Calculated properties

ordered GaSe$_{0.5}$S$_{0.5}$ [R3m] by r2SCAN+rVV10 => volume 23.0 Å³/atom
SrMgGa$_4$ [P$\bar{6}$m2] by r2SCAN => volume 21.1 Å³/atom
ZnCo$_3$Fe$_8$O$_{16}$ [P1] by r2SCAN => volume 10.4 Å³/atom
AlB2-type YB$_2$ [P6/mmm] by r2SCAN => volume 12.2 Å³/atom [measured: volume = 11.98 Å³/atom (diffraction)]
Ag2CdSiTeSe3 [Cm] by r2SCAN+rVV10 => volume 26.6 Å³/atom
NiAuSn2 [P-3m1] by LDA => volume 18.7 Å³/atom
Ag2CdSnS4 [I-4] by HSE06 => volume 24.8 Å³/atom
Zn2Sn3O8 [P63mc] by HSE06 => volume 12.2 Å³/atom
CaPdF$_6$ [R$\bar{3}$] by r2SCAN+rVV10 => volume 13.6 Å³/atom [measured: volume = 14.18 Å³/atom (diffraction)]
Ca$_3$Cr$_2$Ti$_3$O$_{12}$ [Ia$\bar{3}$d] by r2SCAN+U => volume 12.1 Å³/atom
chalcopyrite In$_{0.5}$Ga$_{0.5}$Sb by r2SCAN => volume 31.8 Å³/atom
PdTa$_{11}$N$_{12}$ [R32], NM calculation by r2SCAN => volume 10.8 Å³/atom
monoclinic CaGa$_2$O$_4$ by r2SCAN => volume 13.2 Å³/atom [measured: volume = 13.29 Å³/atom (diffraction)]
Y$_2$SiTe [R$\bar{3}$m] by r2SCAN => volume 27.6 Å³/atom
FeCo5Ga4 [P4/mmm] by r2SCAN => volume 11.6 Å³/atom
Lu16Bi15NbO48 [P1] by r2SCAN => volume 15.1 Å³/atom
Zr$_{15}$PdSi$_{16}$ [C2] by r2SCAN => volume 17.5 Å³/atom
AgCd$_7$Sn$_8$Sb$_8$As$_8$ [P1] by r2SCAN+rVV10 => volume 30.8 Å³/atom
MnW$_{12}$Mo$_{11}$O$_{48}$ [Cmmm] by r2SCAN+U => volume 11.7 Å³/atom
TaWN$_2$ [P$\bar{6}$m2] by r2SCAN => volume 10.5 Å³/atom
Fe14GaGe [P4/mmm] by r2SCAN => volume 12.2 Å³/atom
farringtonite-type Co$_3$(PO$_4$)$_2$ by HSE06 => volume 12.4 Å³/atom [measured: volume = 12.29 Å³/atom (diffraction)]
tetragonal GeO$_2$ by r2SCAN => volume 9.3 Å³/atom [measured: volume = 9.26 Å³/atom (diffraction)]
Ca$_2$Eu$_2$In$_2$N [I4$_1$/amd] by r2SCAN => volume 25.9 Å³/atom